We ran DFT-r2SCAN on rhombohedral AsCsLi2 in R-3m and found that its volume is 27.3 Å^3/atom.
When tetragonal AlSiY in I4_1md is calculated with vdW-DF-cx, the volume is 20.0 Å^3/atom. When AlSiY (Cmcm) is measured, the volume is 19.57 Å³/atom (diffraction).
We ran DFT-PBEsol on tetragonal ordered Hf0.5Zr0.5SnTe4 in I-4m2 and found that its volume is 34.2 Å^3/atom.
When orthorhombic ordered GdP0.75Sb0.25 in Cmmm is calculated with DFT-r2SCAN, the volume is 25.4 Å^3/atom.
When tetragonal CdInIr4Si2Sr4 in I4mm is calculated with PET-OMat-S (machine-learned potential), the volume is 24.6 Å^3/atom.
We ran DFT-PBEsol on Pb2MgS2Se in P-3m1 and found that its volume is 23.8 Å^3/atom.
When tetragonal CaHg2Mg2 in I4/mmm is calculated with DFT (LDA), the volume is 22.7 Å^3/atom.
We ran PET-OMAD-S (machine-learned potential) on trigonal CuLaS2 in P3m1 (P = 1 GPa) and found that its volume is 21.3 Å^3/atom. When CuLaS2 (P21/c) at ambient pressure is measured, the volume is 20.86 Å³/atom (diffraction).
We ran DFT-PBEsol on tetragonal F4H2KTl in I422 and found that its volume is 14.4 Å^3/atom.
When cubic AgCaPt4 in F-43m is calculated with DFT-r2SCAN, the volume is 17.8 Å^3/atom.
When tetragonal ordered Ta0.5Nb0.5Ru2Cu in I4/mmm is calculated with DFT-r2SCAN, the volume is 14.0 Å^3/atom.
When trigonal Al2IrPt2 in P-3m1 (P = 10 GPa) is calculated with DFT-r2SCAN, the volume is 14.5 Å^3/atom.